Relaxed structures from a DFT study of interstitial Fe in Y3Al5O12 (Ia-3d)

They can include metastable forms and reference structures, such as a clean host or a free molecule. Learned potentials proposed many of the starting structures, and made any amorphous part.

A periodic cell (Al20FeO48Y12, charge -1, atomic moments summing to 1 μB), relaxed in r2SCAN with forces of up to 0.14 eV/Å left:
81
Lattice="6.0052 6.0052 -6.0052 6.0052 6.0052 6.0052 6.0052 -6.0052 -6.0052" pbc="T T T"
O 11.733 0.386 -10.229
Al 10.481 -0.032 -8.966
O 13.269 2.395 -8.623
O 9.32 1.181 -8.266
Al 11.988 2.98 -7.545
O 8.368 3.396 -7.161
O 7.803 -0.397 -6.571
O 6.743 -4.222 -6.422
O 11.422 1.78 -6.38
O 12.594 4.196 -6.395
Al 9.079 -1.486 -6.027
Y 8.998 1.5 -5.987
Al 9.039 4.51 -5.982
Y 15.012 4.502 -5.995
Al 12.017 5.991 -6.01
O 6.62 1.799 -5.634
O 10.249 -0.34 -5.398
O 7.837 5.638 -5.4
O 13.776 6.319 -5.445
O 8.583 -2.627 -4.79
O 14.415 2.626 -4.787
O 9.64 3.368 -4.782
Y 6.305 -2.774 -4.57
Al 6.019 3.014 -4.496
Y 12.025 3.004 -4.509
Fe 4.574 -4.148 -4.404
O 6.384 -0.493 -4.217
O 12.388 0.634 -4.211
O 11.641 5.396 -4.214
O 8.659 1.219 -3.607
O 15.362 4.765 -3.582
O 9.403 7.218 -3.586
O 4.812 2.411 -3.368
O 7.241 3.606 -3.373
O 13.117 8.381 -3.233
Y 4.5 -0.004 -3.01
Al 7.516 0.04 -2.981
Y 10.517 -0.016 -3.006
Al 3.012 3.005 -2.993
Al 9.03 2.996 -2.995
Y 7.531 6.004 -2.979
Al 10.522 5.995 -2.99
Y 13.515 6.011 -3.004
Al 9.045 9.003 -2.981
Al 14.869 9.094 -2.904
O 4.736 -2.383 -2.626
O 10.812 2.39 -2.635
O 13.226 3.603 -2.638
O 8.608 -1.223 -2.421
O 2.668 1.247 -2.395
O 9.391 4.779 -2.404
O 6.371 0.618 -1.779
O 5.645 5.394 -1.766
O 11.639 6.617 -1.778
Y 6.034 3.002 -1.483
Al 12.013 2.99 -1.49
Y 11.959 9.004 -1.465
O 8.421 2.61 -1.25
O 3.647 3.381 -1.227
O 9.617 8.637 -1.199
O 10.21 0.279 -0.725
O 4.238 -0.367 -0.598
O 7.808 6.357 -0.593
O 11.435 4.286 -0.437
Al 0.043 -0.013 -0.039
Y 3.043 1.501 -0.005
Al 9.014 1.465 -0.018
Y 9.064 4.487 0.01
Al 6.021 6.008 0.009
Al 12.016 6.039 -0.016
Al 9.007 7.499 0.009
O 5.429 1.791 0.392
O 6.597 4.225 0.394
O 11.411 10.21 0.364
O 10.233 6.393 0.616
O 8.981 2.736 1.28
Al 6.018 3.006 1.536
O 8.613 4.855 2.471
O 4.799 3.635 2.665
Al 7.504 6.073 3.029
O 6.396 5.411 4.217

A periodic cell (Al20FeO48Y12, charge +1, atomic moments summing to 2.9 μB), relaxed in r2SCAN with forces of up to 0.31 eV/Å left:
81
Lattice="6.0052 6.0052 -6.0052 6.0052 6.0052 6.0052 6.0052 -6.0052 -6.0052" pbc="T T T"
O 11.618 0.392 -10.206
Al 10.48 -0.088 -8.951
O 13.173 2.422 -8.747
O 9.418 1.227 -8.429
Al 12.024 3.051 -7.527
O 8.398 3.393 -7.195
O 7.864 -0.333 -6.619
O 11.432 1.834 -6.385
O 12.619 4.241 -6.376
O 6.605 -4.243 -6.315
Al 9.235 -1.443 -6.128
Al 12.038 0.053 -5.994
Y 9.025 1.55 -5.983
Al 9.021 4.518 -5.984
Y 15.002 4.519 -5.989
Al 11.996 6.016 -5.974
O 6.627 1.856 -5.67
O 10.291 -0.278 -5.395
O 7.798 5.632 -5.388
O 13.766 6.359 -5.379
Fe 7.197 -1.814 -5.071
O 8.834 -2.621 -4.802
O 14.39 2.647 -4.784
O 9.633 3.401 -4.764
Al 6.01 3.03 -4.503
Y 12.015 3.026 -4.478
Y 5.515 -3.475 -4.418
O 6.369 -0.285 -4.197
O 12.394 0.647 -4.204
O 11.636 5.405 -4.193
O 8.683 1.265 -3.583
O 15.343 4.772 -3.599
O 9.37 7.212 -3.569
O 4.8 2.397 -3.394
O 7.225 3.631 -3.37
O 13.198 8.398 -3.324
Y 4.493 0.019 -2.977
Y 10.524 0.018 -2.996
Al 9.031 3.031 -2.98
Y 7.526 5.982 -2.984
Al 10.506 6.005 -2.982
Y 13.501 6.021 -2.996
Al 9.049 9.003 -2.971
Al 14.927 9.046 -2.951
Al 7.526 0.117 -2.93
O 4.743 -2.366 -2.623
O 10.809 2.433 -2.581
O 13.234 3.615 -2.589
O 8.611 -1.186 -2.419
O 2.636 1.232 -2.378
O 9.392 4.794 -2.344
O 11.63 6.615 -1.766
O 6.369 0.647 -1.73
O 5.628 5.389 -1.742
Y 6.019 2.995 -1.493
Y 12.015 9.047 -1.494
Al 12.038 3.005 -1.448
O 3.684 3.36 -1.282
O 8.379 2.652 -1.221
O 9.575 8.66 -1.207
O 4.223 -0.357 -0.592
O 10.207 0.406 -0.57
O 7.777 6.397 -0.617
O 11.481 4.206 -0.22
Y 3.021 1.492 0.002
Al 8.914 1.486 -0.032
Y 8.947 4.532 0.024
Al 11.933 6.178 -0.005
Al 8.974 7.531 0.002
Al 12.027 11.951 -0.019
O 11.381 10.216 0.349
O 5.398 1.804 0.405
O 6.614 4.233 0.395
O 10.182 6.397 0.594
O 9.399 2.627 1.225
Al 5.999 3.022 1.531
O 8.617 4.812 2.415
O 4.835 3.651 2.706
Al 7.504 6.038 3.015
Al 9.008 8.999 2.988
O 6.378 5.421 4.225

A periodic cell (Al20FeO48Y12, charge +1, atomic moments summing to 2.9 μB), relaxed in r2SCAN with forces of up to 0.15 eV/Å left:
81
Lattice="6.0052 6.0052 -6.0052 6.0052 6.0052 6.0052 6.0052 -6.0052 -6.0052" pbc="T T T"
Al 11.993 0.021 -11.98
O 11.638 0.62 -10.19
Al 10.519 0.052 -8.955
Al 9.028 2.991 -8.972
Al 8.974 -2.929 -8.935
O 13.259 2.414 -8.626
O 9.373 1.236 -8.321
Al 12.05 2.988 -7.475
O 8.39 3.396 -7.216
O 7.726 -0.342 -6.619
O 12.571 4.266 -6.395
O 6.596 -4.223 -6.337
O 11.504 1.734 -6.328
Al 8.918 -1.499 -6.011
Al 11.771 -0.112 -5.98
Y 8.943 1.534 -5.98
Al 9.014 4.523 -6.017
Y 14.997 4.474 -5.975
Al 6.051 -0.076 -5.896
O 6.563 1.792 -5.671
O 10.101 -0.363 -5.38
O 7.793 5.64 -5.406
O 13.798 6.375 -5.398
O 8.369 -2.628 -4.791
O 9.609 3.365 -4.825
O 14.261 2.948 -4.607
Y 5.997 -3.036 -4.452
Al 5.963 2.995 -4.503
Y 11.938 3.149 -4.438
O 6.403 -0.632 -4.166
O 12.363 0.524 -4.238
O 11.694 5.451 -4.239
O 8.619 1.225 -3.606
O 9.374 7.234 -3.619
O 15.384 4.867 -3.522
O 4.75 2.421 -3.355
O 7.203 3.573 -3.378
O 13.207 8.382 -3.349
Y 7.512 5.94 -3.071
Al 10.47 5.95 -3.144
Al 9.007 -2.946 -3.043
Y 4.495 0.031 -2.987
Al 7.508 0.011 -2.968
Y 10.491 0.029 -2.955
Al 8.995 2.977 -3.002
Y 13.53 6.014 -2.99
O 4.795 -2.427 -2.59
O 10.787 2.356 -2.609
O 13.163 3.702 -2.5
O 9.428 4.705 -2.542
O 8.646 -1.192 -2.388
O 2.602 1.245 -2.388
O 6.367 0.648 -1.791
O 5.655 5.416 -1.755
O 11.328 6.617 -1.714
Y 6.005 2.999 -1.513
Y 12.081 9.172 -1.521
Al 11.964 2.99 -1.447
O 9.74 8.761 -1.278
O 8.406 2.636 -1.189
O 3.596 3.399 -1.187
O 8.223 6.283 -0.963
Al 9.806 7.117 -0.801
O 4.209 -0.333 -0.597
O 10.227 0.366 -0.593
O 11.373 4.193 -0.298
Al 6.022 0.032 -0.028
Y 2.978 1.516 -0.009
Al 9.012 1.483 0.014
Y 8.998 4.442 0.083
O 5.405 1.806 0.361
O 6.598 4.249 0.365
O 11.416 10.253 0.397
Fe 7.748 7.446 0.499
O 10.304 6.323 0.675
O 9.6 2.588 1.263
Al 6.007 3.001 1.5
O 8.64 4.77 2.429
O 4.805 3.664 2.596
Al 7.516 6.004 3.014
O 6.375 5.431 4.232

A periodic cell (Al20FeO48Y12, charge -1, atomic moments summing to 1 μB), relaxed in r2SCAN with forces of up to 0.19 eV/Å left:
81
Lattice="6.0052 6.0052 -6.0052 6.0052 6.0052 6.0052 6.0052 -6.0052 -6.0052" pbc="T T T"
O 11.647 0.394 -10.217
Al 10.502 -0.062 -8.974
O 13.208 2.293 -8.582
O 9.458 1.257 -8.464
Al 12.015 3.023 -7.494
O 8.423 3.392 -7.209
O 7.866 -0.199 -6.794
O 6.553 -4.329 -6.401
O 12.607 4.231 -6.352
O 11.412 1.818 -6.341
Al 9.028 -1.447 -6.09
Al 12.007 0.013 -5.989
Y 9.034 1.526 -5.995
Al 9.031 4.522 -5.992
Y 14.996 4.511 -5.998
Al 11.998 6.02 -5.988
O 6.637 1.866 -5.684
O 10.245 -0.326 -5.423
O 7.794 5.612 -5.397
O 13.779 6.377 -5.396
Fe 7.189 -1.767 -4.865
O 14.378 2.645 -4.779
O 9.629 3.403 -4.763
O 8.822 -2.677 -4.746
Al 6.006 3.013 -4.506
Y 5.735 -3.359 -4.428
Y 12.006 3.023 -4.446
O 6.295 -0.178 -4.225
O 12.37 0.621 -4.193
O 11.638 5.406 -4.201
O 8.696 1.249 -3.563
O 15.356 4.791 -3.614
O 9.362 7.186 -3.571
O 4.788 2.414 -3.383
O 7.22 3.601 -3.365
O 13.225 8.416 -3.348
Al 2.981 -2.972 -2.977
Y 4.496 0.01 -2.985
Al 7.524 0.048 -2.987
Y 10.509 -0.014 -2.997
Al 9.039 3.016 -2.968
Al 15.011 3.018 -3.002
Y 7.517 5.974 -2.981
Al 10.503 5.996 -2.991
Y 13.514 6.057 -3.015
Al 9.02 8.979 -2.951
O 4.76 -2.353 -2.581
O 10.83 2.458 -2.564
O 13.245 3.632 -2.615
O 2.625 1.238 -2.393
O 9.38 4.79 -2.362
O 8.626 -1.205 -2.348
O 5.636 5.39 -1.754
O 11.611 6.663 -1.804
O 6.388 0.621 -1.746
Y 5.998 3.003 -1.484
Y 12.031 9.036 -1.497
Al 12.089 3.057 -1.403
O 3.655 3.393 -1.262
O 8.387 2.654 -1.214
O 9.581 8.648 -1.196
O 4.217 -0.333 -0.587
O 10.193 0.369 -0.589
O 7.767 6.363 -0.577
O 11.406 4.296 -0.317
Y 2.947 1.538 0.008
Al 8.959 1.501 -0.023
Y 9.015 4.53 0.022
Al 11.956 6.146 -0.048
Al 8.952 7.527 0.001
Al 12.008 11.948 -0.017
O 11.377 10.204 0.349
O 5.405 1.798 0.399
O 6.601 4.224 0.397
O 10.178 6.428 0.576
O 9.476 2.647 1.211
Al 5.99 3.019 1.529
O 8.626 4.815 2.411
O 4.839 3.632 2.718
Al 7.5 6.027 3.019
O 6.38 5.376 4.217

A periodic cell (Al20FeO48Y12, charge +1, atomic moments summing to 2.9 μB), relaxed in r2SCAN with forces of up to 0.24 eV/Å left:
81
Lattice="6.0052 6.0052 -6.0052 6.0052 6.0052 6.0052 6.0052 -6.0052 -6.0052" pbc="T T T"
Fe 10.587 1.616 -10.33
O 11.679 0.167 -10.157
Al 10.492 -0.263 -8.851
O 13.263 2.407 -8.653
O 9.463 1.173 -8.465
Al 11.988 2.98 -7.547
O 8.435 3.373 -7.208
O 7.824 -0.366 -6.608
O 11.401 1.781 -6.393
O 12.586 4.199 -6.404
O 6.579 -4.194 -6.242
Al 9.086 -1.468 -6.027
Y 9.023 1.514 -5.981
Al 9.038 4.512 -6.002
Y 15.005 4.489 -6.001
Al 6.053 5.932 -6.029
Al 11.997 5.981 -6.01
O 6.634 1.813 -5.655
O 10.253 -0.337 -5.38
O 7.827 5.643 -5.422
O 13.759 6.333 -5.417
O 8.56 -2.597 -4.783
O 14.388 2.624 -4.78
O 9.636 3.385 -4.789
Y 6.391 -2.601 -4.505
Al 6.007 3.01 -4.51
Y 12.013 3.008 -4.496
O 6.413 -0.438 -4.223
O 12.382 0.636 -4.203
O 11.643 5.389 -4.217
O 8.672 1.243 -3.621
O 15.311 4.72 -3.583
O 9.395 7.224 -3.604
O 4.795 2.406 -3.369
O 7.225 3.622 -3.394
O 13.197 8.394 -3.299
Y 10.518 0.009 -2.998
Y 4.5 0.057 -3.011
Al 7.536 0.081 -2.968
Al 9.015 3.022 -3.023
Al 14.978 2.979 -2.984
Y 7.542 6.006 -2.967
Al 10.519 6.004 -3.008
Y 13.494 6.011 -3.008
Al 9.072 9.003 -2.967
O 4.801 -2.396 -2.748
O 10.788 2.399 -2.608
O 13.201 3.58 -2.59
O 8.624 -1.196 -2.407
O 2.629 1.242 -2.351
O 9.387 4.798 -2.394
O 6.38 0.626 -1.77
O 11.642 6.615 -1.793
O 5.685 5.324 -1.686
Y 6.032 2.993 -1.485
Al 11.982 2.987 -1.453
Y 11.985 8.993 -1.489
O 8.37 2.654 -1.281
O 3.636 3.39 -1.224
O 9.612 8.64 -1.204
O 4.234 -0.366 -0.625
O 10.2 0.389 -0.6
O 7.793 6.391 -0.6
O 11.409 4.262 -0.349
Al 8.875 1.489 -0.092
Y 3.046 1.499 0.015
Y 9.006 4.552 -0.038
Al 6.03 6.009 0.043
Al 12.006 6.077 -0.03
Al 9.002 7.519 0.012
O 11.384 10.182 0.319
O 5.409 1.791 0.39
O 6.64 4.219 0.417
O 10.228 6.402 0.606
O 9.212 2.731 1.178
Al 6.018 3.004 1.526
O 8.633 4.86 2.44
O 4.812 3.626 2.663
Al 8.907 3.123 3.041
Al 7.5 6.057 3.024
O 6.381 5.424 4.224

A periodic cell (Al20FeO48Y12, charge +1, atomic moments summing to 3 μB), relaxed in r2SCAN with forces of up to 0.22 eV/Å left:
81
Lattice="6.0052 6.0052 -6.0052 6.0052 6.0052 6.0052 6.0052 -6.0052 -6.0052" pbc="T T T"
O 11.749 0.582 -10.251
Al 10.913 -0.899 -9.654
O 13.243 2.437 -8.642
Fe 10.978 1.16 -8.453
O 9.113 1.394 -8.285
Al 12.058 3.116 -7.51
O 8.33 3.49 -7.193
O 7.785 -0.395 -6.604
O 11.474 1.769 -6.457
O 6.626 -4.188 -6.39
O 12.63 4.262 -6.346
Y 14.907 4.504 -6.057
Al 9.03 -1.495 -6.046
Y 8.965 1.513 -6.03
Al 9.041 4.537 -5.986
O 6.627 1.77 -5.696
O 10.258 -0.353 -5.473
O 7.832 5.679 -5.402
O 13.794 6.417 -5.409
O 5.407 4.295 -5.316
O 8.435 -2.611 -4.799
O 14.365 2.587 -4.819
O 9.668 3.362 -4.816
Y 6.015 -2.965 -4.519
Al 6.118 2.871 -4.485
Y 12.012 3.006 -4.494
O 6.365 -0.589 -4.226
O 12.366 0.6 -4.215
O 11.671 5.413 -4.223
O 15.259 4.703 -3.721
O 8.645 1.203 -3.625
O 9.436 7.254 -3.592
O 4.814 2.475 -3.373
O 7.308 3.542 -3.402
O 13.16 8.489 -3.381
Al 9.032 -2.975 -3.024
Y 4.495 0.002 -3.001
Al 7.503 0.006 -3.019
Y 10.492 0.007 -3.011
Al 9.057 2.989 -3.007
Al 14.948 2.96 -3.011
Y 7.629 6.017 -3.001
Al 10.563 6.018 -3.009
Y 13.576 6.031 -2.993
O 4.778 -2.316 -2.601
O 10.803 2.369 -2.632
O 13.203 3.593 -2.647
O 8.619 -1.206 -2.394
O 2.632 1.208 -2.403
O 9.436 4.787 -2.412
O 5.712 5.176 -2.02
O 6.377 0.61 -1.799
O 11.668 6.627 -1.791
Y 6.086 2.95 -1.486
Al 12.002 3.017 -1.508
Y 12.021 9.018 -1.525
O 3.597 3.366 -1.254
O 8.459 2.627 -1.207
O 9.646 8.671 -1.204
O 4.245 -0.339 -0.596
O 10.248 0.335 -0.555
O 7.796 6.359 -0.637
O 11.386 4.221 -0.379
Al 0.075 0.067 -0.051
Al 6.007 0.042 0.027
Y 3.031 1.532 -0.003
Al 9.045 1.504 0.033
Y 9.033 4.504 -0.003
Al 6.043 5.985 0.03
Al 12.015 5.985 -0.03
Al 9.015 7.501 -0.023
O 6.609 4.23 0.34
O 5.39 1.815 0.369
O 10.236 6.389 0.593
O 9.619 2.651 1.251
Al 5.964 3.051 1.484
O 8.621 4.824 2.373
O 4.777 3.668 2.631
Al 8.915 3.093 3.015
Al 7.492 6.012 3.008
O 6.357 5.399 4.234

A periodic cell (Al20FeO48Y12, charge +5, atomic moments summing to 2.9 μB), relaxed in r2SCAN with forces of up to 0.14 eV/Å left:
81
Lattice="6.0052 6.0052 -6.0052 6.0052 6.0052 6.0052 6.0052 -6.0052 -6.0052" pbc="T T T"
O 11.466 0.676 -10.063
Al 10.893 -1.046 -9.656
O 13.136 2.245 -8.651
O 10.832 3.2 -8.617
Fe 11.083 1.271 -8.398
O 9.39 1.212 -8.335
Al 12.218 3.177 -7.485
O 8.414 3.353 -7.239
O 7.793 -0.36 -6.604
O 11.433 1.738 -6.613
O 6.591 -4.202 -6.352
O 12.643 4.282 -6.307
Al 9.043 -1.482 -6.041
Al 9.028 4.512 -6.032
Y 14.923 4.519 -6.048
Y 8.916 1.5 -5.895
O 6.628 1.786 -5.661
O 10.26 -0.322 -5.446
O 7.787 5.667 -5.414
O 13.789 6.424 -5.422
O 5.44 4.365 -5.316
O 8.431 -2.618 -4.794
O 14.351 2.608 -4.814
O 9.621 3.372 -4.795
Y 6.098 -2.871 -4.602
Al 6.164 2.926 -4.485
Y 12.004 3.027 -4.456
O 6.317 -0.619 -4.198
O 12.371 0.623 -4.224
O 11.668 5.4 -4.221
O 15.223 4.742 -3.698
O 8.595 1.225 -3.604
O 9.428 7.238 -3.607
O 4.828 2.642 -3.371
O 13.224 8.415 -3.365
O 7.239 3.684 -3.322
Y 4.479 0.196 -3.072
Al 7.483 -0.006 -3.009
Y 10.486 -0.005 -3.013
Al 9.067 3.001 -2.973
Al 14.901 3.009 -2.995
Y 7.707 5.971 -3.032
Al 10.579 6.027 -3.001
Y 13.521 5.995 -3.036
O 10.797 2.349 -2.642
O 13.171 3.617 -2.634
O 8.555 -1.269 -2.413
O 2.612 1.262 -2.405
O 9.459 4.795 -2.4
O 5.538 5.527 -1.974
O 6.347 0.63 -1.812
O 11.68 6.657 -1.796
Al 11.975 2.999 -1.512
Y 12.011 8.986 -1.529
Y 6.113 2.872 -1.442
O 8.455 2.633 -1.216
O 3.631 3.394 -1.25
O 9.61 8.67 -1.229
O 4.239 -0.388 -0.672
O 10.262 0.333 -0.57
O 7.772 6.347 -0.633
O 11.399 4.241 -0.401
Al 11.999 6.01 -0.05
Al 5.992 0.038 0.028
Y 3.046 1.525 -0.023
Al 9.049 1.508 0.023
Y 9.056 4.51 -0.017
Al 8.992 7.513 -0.026
Al 6.067 5.944 0.102
O 6.61 4.201 0.33
O 5.382 1.782 0.391
O 10.238 6.426 0.592
O 9.606 2.667 1.244
Al 6.001 3.006 1.497
O 8.712 4.848 2.419
O 4.817 3.649 2.628
Al 8.9 3.106 2.947
Al 3.1 3.015 2.958
Al 7.511 6.026 2.993
O 6.385 5.36 4.194
Al 6.077 6.045 5.85

A periodic cell (Al20FeO48Y12, charge -2), relaxed in r2SCAN with forces of up to 0.26 eV/Å left:
81
Lattice="6.0052 6.0052 -6.0052 6.0052 6.0052 6.0052 6.0052 -6.0052 -6.0052" pbc="T T T"
O 11.742 0.505 -10.263
Al 10.504 0.003 -9.004
O 13.274 2.381 -8.6
O 9.345 1.201 -8.262
Al 12.003 2.981 -7.525
O 8.367 3.409 -7.152
O 7.816 -0.378 -6.591
O 6.744 -4.234 -6.452
O 11.437 1.771 -6.369
O 12.611 4.186 -6.368
Al 9.062 -1.489 -6.022
Al 6.026 0.021 -6.02
Y 9.011 1.506 -6.001
Al 9.043 4.521 -5.976
Y 15.018 4.509 -5.997
Al 12.032 5.991 -6.012
O 6.618 1.801 -5.629
O 13.788 6.306 -5.483
O 10.248 -0.347 -5.413
O 7.83 5.637 -5.391
O 8.543 -2.629 -4.793
O 14.43 2.618 -4.781
O 9.648 3.368 -4.787
Y 6.19 -2.875 -4.55
Al 6.022 3.015 -4.489
Y 12.035 3.001 -4.502
Fe 4.369 -4.097 -4.308
O 6.393 -0.527 -4.234
O 12.397 0.632 -4.209
O 11.657 5.4 -4.208
O 8.66 1.205 -3.628
O 15.38 4.767 -3.568
O 9.412 7.219 -3.586
O 4.821 2.416 -3.356
O 7.25 3.605 -3.381
O 13.096 8.377 -3.169
Y 4.514 -0.02 -3.017
Al 7.516 0.019 -2.999
Y 10.519 -0.038 -3.022
Al 3.023 3.008 -2.982
Al 9.035 2.988 -3.003
Y 7.528 6.007 -3
Al 10.533 5.994 -2.989
Y 13.539 6.04 -3.026
Al 9.028 9.005 -2.992
O 10.818 2.387 -2.649
O 13.232 3.599 -2.635
O 4.757 -2.298 -2.525
O 8.6 -1.239 -2.432
O 2.68 1.248 -2.39
O 9.4 4.775 -2.419
O 6.372 0.606 -1.794
O 5.651 5.405 -1.795
O 11.637 6.617 -1.771
Y 6.064 2.996 -1.476
Al 12.007 2.987 -1.487
Y 11.936 9.021 -1.449
O 8.423 2.579 -1.285
O 3.651 3.379 -1.215
O 9.616 8.63 -1.2
O 10.215 0.215 -0.8
O 4.243 -0.346 -0.566
O 7.821 6.339 -0.593
O 11.457 4.295 -0.449
Al 12.016 0.026 -0.042
Y 3.027 1.506 0.01
Al 9.085 1.453 -0.029
Y 9.109 4.434 0.008
Al 6.031 6.001 0
Al 9.011 7.486 0.009
O 5.456 1.79 0.397
O 6.579 4.232 0.386
O 11.41 10.226 0.397
O 10.244 6.391 0.621
O 8.783 2.738 1.251
Al 6.056 3.001 1.542
O 8.618 4.866 2.479
O 4.797 3.625 2.648
Al 7.51 6.08 3.038
Al 8.858 3.122 3.103
O 6.408 5.404 4.219

A periodic cell (Al40FeO96Y24, charge +2, atomic moments summing to 3.9 μB), relaxed in r2SCAN with forces of up to 0.11 eV/Å left:
161
Lattice="0 0 -12.0104 0 12.0104 0 12.0104 0 0" pbc="T T T"
Al 9.021 1.498 -11.985
O 6.613 4.225 -11.653
O 0.635 7.76 -11.705
O 5.376 1.803 -11.648
O 7.774 0.389 -11.419
O 4.218 5.63 -11.413
O 10.24 6.385 -11.397
O 1.799 11.653 -11.418
O 11.425 10.267 -11.333
O 9.616 2.632 -10.761
O 2.391 3.371 -10.794
O 8.368 8.604 -10.817
O 3.618 9.367 -10.806
Al 5.969 3.03 -10.525
Y 0.029 3.071 -10.548
Al 0.129 8.842 -10.485
Y 5.991 9 -10.512
O 11.673 0.583 -10.237
O 0.356 5.4 -10.22
O 6.362 6.606 -10.229
O 5.658 11.407 -10.233
O 9.256 10.724 -9.71
Al 10.929 11.042 -9.719
O 3.414 1.22 -9.609
O 8.641 4.811 -9.61
O 2.619 7.212 -9.625
O 7.171 2.448 -9.395
O 4.766 3.631 -9.379
O 10.822 8.479 -9.375
O 1.273 9.577 -9.386
Al 4.56 0.004 -9.009
Al 3.017 3.01 -9.012
Al 8.894 3.069 -8.998
Al 1.503 5.998 -9.006
Y 4.498 5.997 -9.009
Al 7.487 6.013 -9.009
Y 10.494 6.008 -9
Al 3.039 8.983 -9.007
Al 8.931 8.967 -9.009
Y 1.647 11.985 -9.021
Y 7.539 12.009 -9.005
O 1.199 2.366 -8.652
O 10.81 3.536 -8.615
O 4.787 8.381 -8.638
O 7.194 9.595 -8.634
Fe 10.939 1.145 -8.406
O 2.603 4.772 -8.392
O 8.644 7.213 -8.415
O 3.423 10.79 -8.41
O 9.143 1.344 -8.267
O 11.647 11.255 -8.06
O 5.661 0.612 -7.787
O 6.361 5.416 -7.792
O 0.363 6.611 -7.797
Y 5.985 3.01 -7.507
Al 0.104 3.119 -7.486
Y 0.043 8.954 -7.474
Al 5.989 8.998 -7.497
O 3.581 2.63 -7.221
O 8.341 3.451 -7.193
O 2.408 8.637 -7.217
O 9.606 9.373 -7.249
O 1.762 0.34 -6.625
O 10.236 5.639 -6.613
O 4.215 6.375 -6.61
O 7.772 11.622 -6.59
O 11.482 1.761 -6.471
O 6.618 7.796 -6.368
O 5.378 10.213 -6.371
O 0.637 4.26 -6.323
Al 2.985 1.492 -6.008
Y 3.027 4.514 -5.977
Al 9.009 4.529 -5.982
Al 0.001 6.026 -5.976
Al 6.006 6.013 -6.002
Al 3.012 7.507 -5.995
Y 9.001 7.519 -5.997
Y 3.028 10.495 -5.994
Al 9.024 10.518 -6.035
Al 5.992 11.996 -6.008
Y 8.884 1.525 -5.948
Al 0.039 11.997 -5.908
O 6.592 1.783 -5.628
O 5.396 4.224 -5.635
O 11.406 7.798 -5.622
O 0.58 10.228 -5.648
O 10.247 11.677 -5.465
O 4.201 0.364 -5.41
O 7.798 5.659 -5.376
O 1.786 6.394 -5.386
O 2.376 2.618 -4.79
O 9.63 3.365 -4.794
O 3.6 8.643 -4.779
O 8.431 9.395 -4.797
Al 5.991 3.009 -4.503
Y 12.002 3.01 -4.485
Y 6.01 9.011 -4.503
Al 11.998 9.017 -4.495
O 0.361 0.604 -4.184
O 11.633 5.398 -4.213
O 5.63 6.621 -4.216
O 6.356 11.404 -4.217
O 8.63 1.211 -3.601
O 3.366 4.787 -3.611
O 9.382 7.234 -3.6
O 2.616 10.794 -3.608
O 4.777 2.397 -3.376
O 7.223 3.597 -3.378
O 1.194 8.415 -3.356
O 10.796 9.643 -3.367
Y 4.496 0.004 -3.002
Al 7.483 0.004 -3.007
Y 10.479 0.007 -2.99
Al 2.998 2.998 -3.004
Al 9.005 3.007 -2.991
Y 1.499 6.004 -3.003
Al 4.501 6.005 -3.007
Y 7.5 6.01 -3.004
Al 10.502 6.008 -3.003
Al 3.001 9.01 -2.999
Al 9.011 9.011 -3.017
Al 1.499 12 -2.975
O 1.204 3.612 -2.652
O 10.79 2.383 -2.632
O 7.23 8.416 -2.628
O 4.779 9.613 -2.634
O 2.618 1.212 -2.381
O 9.377 4.788 -2.401
O 3.363 7.22 -2.401
O 8.621 10.8 -2.405
O 6.364 0.613 -1.789
O 5.635 5.398 -1.795
O 11.634 6.617 -1.794
O 0.355 11.38 -1.755
Y 6.006 3.005 -1.508
Al 12.002 3.019 -1.522
Y 0.007 9.002 -1.521
Al 5.991 9 -1.512
O 8.427 2.626 -1.204
O 3.601 3.371 -1.222
O 9.652 8.665 -1.202
O 2.382 9.386 -1.213
O 10.233 0.322 -0.56
O 1.782 5.619 -0.611
O 7.805 6.371 -0.619
O 4.221 11.646 -0.608
O 0.603 1.816 -0.383
O 11.397 4.224 -0.386
O 5.398 7.786 -0.378
O 6.588 10.226 -0.383
Al 0.054 0.073 -0.057
Y 8.85 10.491 -0.074
Al 5.992 0.021 0.001
Y 3.033 1.512 -0.013
Al 3.004 4.501 -0.006
Y 8.997 4.502 -0.007
Al 6.009 6.003 -0.009
Al 12.007 5.99 -0.032
Y 3.034 7.491 -0.035
Al 9.02 7.5 -0.013
Al 3.018 10.507 -0.006
